compound, space group, system, method, remark, result, experiment
bismuth arsenate, I4_1/a, -0.5% biaxial strain in the (110) plane, DFT (LDA), -, volume 12.4 Å³/atom, unstrained BiAsO4 (I41/a): volume = 12.58 Å³/atom (diffraction)
GaAl2PAs2, P3m1, -, PET-OMAD-S (machine-learned potential), -, shear modulus (Hill average) 38.28 GPa; Young's modulus (Hill average) 97.35 GPa; elastic constant C11 130.7 GPa; elastic constant C12 45.94 GPa; elastic constant C13 37.08 GPa; elastic constant C33 137.8 GPa, -
V3Mo5, P4/mmm, -, DFT-PBEsol, -, bulk modulus 254 GPa, -
rubidium hexafluorotantalate, Fm-3m, "+2% uniaxial strain along [001], other dimensions held", DFT-r2SCAN, -, "energy relative to the unstrained cell 1.024 meV/atom; uniaxial stress, positive in tension 0.578 GPa", -
Mg5Zn2O7, I4/mmm, -, rigid-ion Morse (force field), -, volume 9.4 Å³/atom, -
HfCoGe2, P4/nmm, "+4.5% biaxial strain in the (110) plane, other dimensions held", DFT (LDA), -, theoretical band gap 0.00 eV, -
AlB2P2As, Imm2, -0.5% biaxial strain in the (100) plane, rSCAN, -, theoretical smallest direct gap 0.560 eV, -
GaInNAs, Pmn2_1, -2% biaxial strain in the (001) plane, r²SCAN+SOC, -, volume 18.4 Å³/atom, -
Al5PAs4, I-4, -, DFT-PBEsol, -, bulk modulus 75 GPa, -
TiZn2Sn, P4/mmm, -, DFT-r2SCAN, -, formation energy -0.21 eV/atom, -
Ta2NbWS6, R3, -, DFT-PBEsol, -, lowest optical phonon at the zone centre (negative if imaginary) 92.14 cm⁻¹, -
AuGaTe2, P1, -1% biaxial strain in the (001) plane, PET-OMat-S+D3(BJ) (machine-learned potential), -, lowest optical phonon at the zone centre (negative if imaginary) 26.36 cm⁻¹, -
YInSbAsO8, I-4m2, -, DFT-r2SCAN, -, static dielectric constant 17.9, -
Ca2Cu2PAs, P-6m2, +1.6% uniaxial strain along [1-100], DFT-PBEsol, -, lowest optical phonon at the zone centre (negative if imaginary) 90.25 cm⁻¹, -
CuAlSe2, P42/m, "+2.25% biaxial strain in the (001) plane, other dimensions held", SOGGA, without LO-TO splitting, highest zone-center phonon 430 cm-1, -
GaAl4As4P, I-4m2, -, GFN1-xTB (tight binding), -, shear modulus (Hill average) 30.43 GPa; Young's modulus (Hill average) 78.99 GPa; elastic constant C11 112.6 GPa; elastic constant C12 30.70 GPa; elastic constant C13 52.13 GPa; elastic constant C33 91.53 GPa, -
post-perovskite MgGeO3, Cmcm, +2% biaxial strain in the (010) plane, rigid-ion Morse (force field), -, "energy relative to the unstrained cell 11.18 meV/atom; mean in-plane stress, positive in tension 9.200 GPa", -
Cs2Te5, C2/m, -, PET-OMAD-S (machine-learned potential), -, volume 39.7 Å³/atom, -
MgAu2AgAl2, P-3m1, -, DFT-r2SCAN, -, "resistivity times mean free path, ρλ (along c) 12.46 10⁻¹⁶ Ω m²", -
W2V2SSe7, P3m1, on the lattice of W2Mo2SSe7, DFT-HSE06, -, density of states within about 0.4 eV of the Fermi level 0.075 states/eV per atom; spin polarisation near the Fermi level 28.80 %; largest spin moment on one atom 1.230 μB, -
Hf4CoAl, I422, -, DFT-r2SCAN, -, bulk modulus 128 GPa, -
Cs3NaS, Pm-3m, -, PET-MAD-S 1.6 (machine-learned potential), -, longitudinal speed of sound in a polycrystal 2.323 km/s; transverse speed of sound in a polycrystal 1.237 km/s; elastic Debye temperature 102.8 K, -
Ta10NiIr, P-1, -, PET-OMat-S (machine-learned potential), -, formation energy -0.16 eV/atom, -
W5Ru, Cmmm, -, DFT-PBEsol, -, longitudinal speed of sound in a polycrystal 5.181 km/s; transverse speed of sound in a polycrystal 2.671 km/s; elastic Debye temperature 357.9 K, -
GeBiTe2Se, C2, +1% biaxial strain in the (001) plane, HSE06+D3(BJ), -, volume 30.2 Å³/atom, -
InAl4N5, Imm2, -, DFT-PBEsol, -, bulk modulus 186 GPa, -
Mg2Pb3, R-3m, -, DFT-PBEsol, -, volume 26.8 Å³/atom, -
wurtzite-stannite Cu2CdSiSe4, -, +1% uniaxial strain along [010], M08-SO, -, theoretical band gap 3.70 eV, -
mercuric oxide, I4/m, -, HISS, -, theoretical smallest direct gap 3.225 eV, -
ZnMoN2, P63/mmc, -, DFT-PBEsol, -, long-wavelength refractive index (mean over directions) 3.772, -
SnGe3, R3m, +1.5% biaxial strain in the (0001) plane, optB88-vdW, -, density of states within about 0.2 eV of the Fermi level 0.080 states/eV per atom, -
TiCr5Ga2, P-4m2, -, MACE-MPA-0 (machine-learned potential), -, elastic constant C44 100.0 GPa; Poisson's ratio (Hill average) 0.250; longitudinal speed of sound in a polycrystal 6.587 km/s; transverse speed of sound in a polycrystal 3.802 km/s; elastic Debye temperature 537.8 K, -